Computed values

| Compound | Space group | Case | Theory | Result | lab value |
|---|---|---|---|---|---|
| BaV4Sb12 | Im-3, #204 | j: 0.45, double counting: fixed, kelvin: 600 | PBEsol+DMFT at 600 K with J = 0.45 eV and a fixed double counting, paramagnetic | paramagnet's gap by DMFT 0.0 eV; paramagnet's largest lasting local moment along one axis by DMFT 1.80 μB; largest instantaneous local moment along one axis by DMFT 2.44 μB | - |
| MoCrAl2Ge2 | C2, #5 | double counting: fixed, bands: pbesol, kelvin: 300 | PBEsol+DMFT at 300 K with a fixed double counting, paramagnetic | paramagnet's gap by DMFT 0.0 eV; mass enhancement by DMFT 3.36; electronic heat capacity coefficient γ by DMFT, per formula unit 54.6 mJ/(mol K²); paramagnet's largest lasting local moment along one axis by DMFT 1.39 μB; largest instantaneous local moment along one axis by DMFT 2.46 μB | - |
| Co2FeSe3 | P2_1/m, #11 | double counting: fixed, kelvin: 600 | PBEsol+DMFT at 600 K with a fixed double counting, paramagnetic | paramagnet's gap by DMFT 0.0 eV; mass enhancement by DMFT 2.18; electronic heat capacity coefficient γ by DMFT, per formula unit 35.0 mJ/(mol K²); lasting local moment by DMFT 1.60 μB; instantaneous local moment by DMFT 2.42 μB | - |
| Co5AlSi2 | Immm | double counting: fixed, bands: pbesol, kelvin: 600 | PBEsol+DMFT at 600 K with a fixed double counting, paramagnetic | paramagnet's gap by DMFT 0.0 eV; mass enhancement by DMFT 2.10; electronic heat capacity coefficient γ by DMFT, per formula unit 56.1 mJ/(mol K²); paramagnet's largest lasting local moment along one axis by DMFT 0.71 μB; largest instantaneous local moment along one axis by DMFT 1.54 μB | - |
| NbPS | Immm, #71 | - | r²SCAN+DMFT at 600 K with a fixed double counting, paramagnetic | paramagnet's gap by DMFT 0.0 eV; mass enhancement by DMFT 1.07; electronic heat capacity coefficient γ by DMFT, per formula unit 3.1 mJ/(mol K²); largest instantaneous local moment along one axis by DMFT 1.65 μB; paramagnet's largest lasting local moment along one axis by DMFT 0.05 μB | band gap 0 eV (a metal, no gap) |
| BaNiN | Pnma, #62 | double counting: fixed, bands: pbesol, kelvin: 600 | PBEsol+DMFT at 600 K with a fixed double counting, paramagnetic | paramagnet's gap by DMFT 0.0 eV; mass enhancement by DMFT 1.70; electronic heat capacity coefficient γ by DMFT, per formula unit 8.5 mJ/(mol K²); paramagnet's largest lasting local moment along one axis by DMFT 0.26 μB; largest instantaneous local moment along one axis by DMFT 1.09 μB | - |
| ScZrMn3Co | Cmc2_1, #36 | - | PBEsol+DMFT at 600 K with a fixed double counting, paramagnetic | paramagnet's gap by DMFT 0.0 eV; mass enhancement by DMFT 3.06; electronic heat capacity coefficient γ by DMFT, per formula unit 79.2 mJ/(mol K²); instantaneous local moment by DMFT 2.73 μB; lasting local moment by DMFT 1.91 μB | - |
| KSrNbVO6 | Fddd, #70 | double counting: following, bands: pbesol, kelvin: 600 | PBEsol+DMFT at 600 K, paramagnetic | paramagnet's gap by DMFT 0.0 eV; mass enhancement by DMFT 1.84; electronic heat capacity coefficient γ by DMFT, per formula unit 11.5 mJ/(mol K²); paramagnet's largest lasting local moment along one axis by DMFT 0.59 μB; largest instantaneous local moment along one axis by DMFT 1.58 μB | - |
| Mo(N3)3 | Pm-3m, #221 | u: 3.5, j: 0.2, double counting: following, bands: r2scan, kelvin: 600 | r²SCAN+DMFT at 600 K with U = 3.5 eV and J = 0.2 eV, paramagnetic | paramagnet's gap by DMFT 0.0 eV; mass enhancement by DMFT 1.20; electronic heat capacity coefficient γ by DMFT, per formula unit 10.2 mJ/(mol K²); paramagnet's largest lasting local moment along one axis by DMFT 0.33 μB; largest instantaneous local moment along one axis by DMFT 1.65 μB | - |
| Sc2Mn3Ru | P63/mmc | double counting: fixed, bands: r2scan, kelvin: 600 | r²SCAN+DMFT at 600 K with a fixed double counting, paramagnetic | paramagnet's gap by DMFT 0.0 eV; mass enhancement by DMFT 1.45; electronic heat capacity coefficient γ by DMFT, per formula unit 30.7 mJ/(mol K²); paramagnet's largest lasting local moment along one axis by DMFT 0.51 μB; largest instantaneous local moment along one axis by DMFT 2.07 μB | - |
| VCrGaN | Pmma | double counting: following, bands: pbesol, kelvin: 600 | PBEsol+DMFT at 600 K, paramagnetic | paramagnet's gap by DMFT 0.0 eV; mass enhancement by DMFT 2.93; electronic heat capacity coefficient γ by DMFT, per formula unit 30.0 mJ/(mol K²); lasting local moment by DMFT 1.79 μB; instantaneous local moment by DMFT 2.63 μB | - |
| Y2FeSn4 | Amm2 | double counting: fixed, bands: r2scan, kelvin: 600 | r²SCAN+DMFT at 600 K with a fixed double counting, paramagnetic | paramagnet's gap by DMFT 0.0 eV; paramagnet's largest lasting local moment along one axis by DMFT 0.95 μB; largest instantaneous local moment along one axis by DMFT 1.94 μB | - |